Calculated properties

Li2MnN2 (P-3m1, No. 164) / PBEsol / volume 8.2 Å³/atom
Ti3TaNi2Al6 (P2/m, No. 10) / PBE / formation energy -0.43 eV/atom
HfPd2 (I4/mmm, No. 139), (001) biaxial strain, ε = +2.4% / WC / volume 17.1 Å³/atom
C5Si7 (Cm, No. 8) / PBE (remark: doubtful: it includes the strain energy of another functional's geometry) / formation energy 0.28 eV/atom
ordered Sn0.5Si0.5O2 (P21, No. 4), (100) biaxial strain, ε = -1.6% / PBE / lattice constant a 7.694 Å / lattice constant b 7.466 Å / lattice constant c 7.476 Å / density 3.260 g/cm³ / mean distance to the nearest neighbour 1.743 Å / shortest distance from Si to its first shell of neighbours 1.625 Å
scheelite-type zirconium silicate / mBJ / calculated smallest direct gap 5.204 eV
titanium dioxide(B) (C2/m, No. 12) / HSEsol / calculated band gap 4.27 eV; vs measured: band gap 3.0 eV (TiO2 (B), n-type)
PtNiSi2 (Pmn21, No. 31), +2% axial strain along [100] at fixed cross-section / PBEsol / mean distance to the nearest neighbour 2.359 Å / shortest distance from Ni to its first shell of neighbours 2.367 Å / longest distance from Ni to its first shell of neighbours 2.822 Å
InGaAsSb (R3m) / PBEsol (remark: without LO-TO splitting) / highest zone-center phonon frequency 240 cm-1
indium monosulfide (InS) (P63/mmc, No. 194) / LDA / calculated smallest direct gap 0.570 eV; vs measured: InS (Pnnm): smallest direct gap 2.44 eV (single crystal, 300 K, optical measurements)
MoCoSi4 (R-3m, No. 166), at 1.5 GPa / r²SCAN / lattice constant a 3.615 Å / lattice constant c 22.19 Å / density 5.300 g/cm³ / mean distance to the nearest neighbour 2.298 Å / mean distance from the Mo site to its 8 nearest neighbours 2.613 Å
vanadium monotelluride (VTe) (Cmcm, No. 63) / r²SCAN / largest spin moment on one atom 2.241 μB
TaMo (Cmmm, No. 65), (100) biaxial strain, ε = +1.5% / LDA / density of states within about 0.2 eV of the Fermi level 0.737 states/eV per atom / mean Fermi velocity 6.457 10⁵ m/s
Ge2S3Se (P3m1) / MACE-MPA-0+D3(BJ) (machine-learned potential) / volume 20.4 Å³/atom
AlB3N4 (Imm2, No. 44), at 3 GPa / PBE+D3(BJ) / lowest optical phonon at the zone centre (negative if imaginary) -215.2 cm⁻¹
InGa4As2Sb3 (R3m, No. 160), (0001) biaxial strain, ε = +2% / PBE+D3 / density of states within about 0.2 eV of the Fermi level 0.035 states/eV per atom
TaCuAl2 (I4/mmm, No. 139), lattice parameters set to TaTiAl2 values / PBEsol / density of states within about 0.2 eV of the Fermi level 1.201 states/eV per atom / mean Fermi velocity 2.618 10⁵ m/s
NbCoPb (F-43m, No. 216), (110) in-plane biaxial strain of +4.5%, no out-of-plane cell relaxation / GW (G0W0 from PBE) / calculated smallest direct gap 1.294 eV
Sr2ZrRuO6 (I4/m, No. 87) / MACE-MPA-0 (machine-learned potential) / volume 13.5 Å³/atom
ordered In0.75Ga0.25N (Cm, No. 8), (001) biaxial strain, ε = -2.4% / r²SCAN / calculated band gap 0.23 eV
Sc2GaAlO6 (Cm, No. 8), (100) biaxial strain, ε = +1.2% / PET-OMat-S (machine-learned potential) / energy relative to the unstrained cell 1.638 meV/atom / mean in-plane stress, positive in tension 2.004 GPa
In4GaAlN6 (Cm, No. 8) / revPBE / mean electron effective mass 0.06 m_e
ReO3-type tungsten(VI) oxide, (001) in-plane biaxial strain of +1%, no out-of-plane cell relaxation / PET-OMAD-S (machine-learned potential) (remark: without LO-TO splitting) / highest zone-center phonon frequency 573 cm-1
AuAgIn2Sn6 (C2, No. 5), lattice parameters set to AuCuIn2Sn6 values / r²SCAN / calculated band gap 0.00 eV